First-principles data

vdW-DF-cx run on orthorhombic La4O4S3 in Amm2, no. 38 finished: magnetization M = 0.0 μB/atom
r2SCAN+rVV10 run on elpasolite K2NaScF6 in Fm-3m, no. 225 finished: volume per atom = 15 Å3/atom [lab value: volume 15.20 Å³/atom (diffraction)]